Computed values

When Ru3Tc [P6_3/mmc, no. 194] is calculated with r²SCAN, the cell volume per atom is 13.6 A^3/atom.
We ran r²SCAN on Ga8Ir3Lu3 [Immm, no. 71] and found that its cell volume per atom is 17.4 A^3/atom.
When Ta2TeSe8 [I422, no. 97] is calculated with r²SCAN+rVV10, the cell volume per atom is 26.2 A^3/atom.
We ran r²SCAN+rVV10 on OsCl4F2 [P-1] and found that its cell volume per atom is 20.1 A^3/atom.
We ran r²SCAN on Ba2Pt5Si [I4mm] and found that its cell volume per atom is 22.8 A^3/atom.
When PdNi2Cs2S4 [Fmmm, no. 69] is calculated with r²SCAN+rVV10, the cell volume per atom is 24.2 A^3/atom.
When WTiMgO6 [P-31c, no. 163] is calculated with r²SCAN, the cell volume per atom is 11.0 A^3/atom.
We ran r²SCAN on Zn3PdZr3 [Imm2, no. 44] and found that its cell volume per atom is 18.1 A^3/atom.
When GaZnFeMn [I-4m2, no. 119] is calculated with r²SCAN, the cell volume per atom is 13.1 A^3/atom.
When CuCs2Br4 [Pnma, no. 62] is calculated with r²SCAN+U+rVV10, the cell volume per atom is 36.1 A^3/atom. In experiments on CuCs2Br4 (Pnma), the volume is 37.52 Å³/atom (diffraction).
We ran r²SCAN on Pd2Sr3 [P4/mbm, no. 127] and found that its cell volume per atom is 30.1 A^3/atom.
When Ir2Ni3 [R-3m, no. 166] is calculated with r²SCAN, the cell volume per atom is 12.4 A^3/atom.
When PdSi [P4/nmm, no. 129] is calculated with r²SCAN, the cell volume per atom is 14.2 A^3/atom. Measurements on PdSi (Pnma) find a volume of 14.65 Å³/atom (diffraction).
We ran r²SCAN on alpha-InI3O9 and found that its cell volume per atom is 16.3 A^3/atom. Experiment gives it a volume of 15.97 Å³/atom (293 K, diffraction).
We ran r²SCAN+rVV10 on Cs4GeBr6 [R-3c, no. 167] and found that its cell volume per atom is 40.2 A^3/atom.
When InLaCa2O [P4/mmm, no. 123] is calculated with r²SCAN, the cell volume per atom is 24.3 A^3/atom.
We ran r²SCAN+U on MnCuAgCl6 [P-31c, no. 163] and found that its cell volume per atom is 21.7 A^3/atom.
We ran r²SCAN+rVV10 on GaSr4Sb4 [P4_2/nmc, no. 137] and found that its cell volume per atom is 34.4 A^3/atom.
When Nb2TiHf [F-43m, no. 216] is calculated with r²SCAN, the cell volume per atom is 19.0 A^3/atom.
We ran r²SCAN on Al5Ru [P-62m, no. 189] and found that its cell volume per atom is 14.6 A^3/atom.
We ran r²SCAN+rVV10 on CdKPS4 [P2_1/m, no. 11] and found that its cell volume per atom is 23.6 A^3/atom.
When Au3Ge2 [Cmcm] is calculated with r²SCAN, the cell volume per atom is 19.0 A^3/atom.
We ran r²SCAN+U on Rb2CoAuO4 [Amm2] and found that its cell volume per atom is 20.7 A^3/atom.
We ran r²SCAN on Mg8Co [I4/mmm] and found that its cell volume per atom is 20.5 A^3/atom.
We ran r²SCAN on Zn3Rh4Hf [R-3m, no. 166] and found that its cell volume per atom is 14.2 A^3/atom.
We ran r²SCAN on Al6ZnTi [P4/mmm, no. 123] and found that its cell volume per atom is 15.8 A^3/atom.
When Ag8SiS6 [Pna2_1, no. 33] is calculated with r²SCAN, the cell volume per atom is 19.8 A^3/atom. As measured, it has a volume of 19.59 Å³/atom (diffraction).
When FeMg2B6 [Pbam, no. 55] is calculated with r²SCAN, the cell volume per atom is 8.8 A^3/atom.
We ran r²SCAN on Rh2Ni2La3Si4 [Immm, no. 71] and found that its cell volume per atom is 19.1 A^3/atom.
We ran r²SCAN on Sc3Al5 [Pnma] and found that its cell volume per atom is 18.7 A^3/atom.
We ran r²SCAN on Al3Mn [I4/mmm, no. 139] and found that its cell volume per atom is 14.4 A^3/atom.
We ran r²SCAN on SrNi2Ga3 [Cmcm] and found that its cell volume per atom is 16.9 A^3/atom.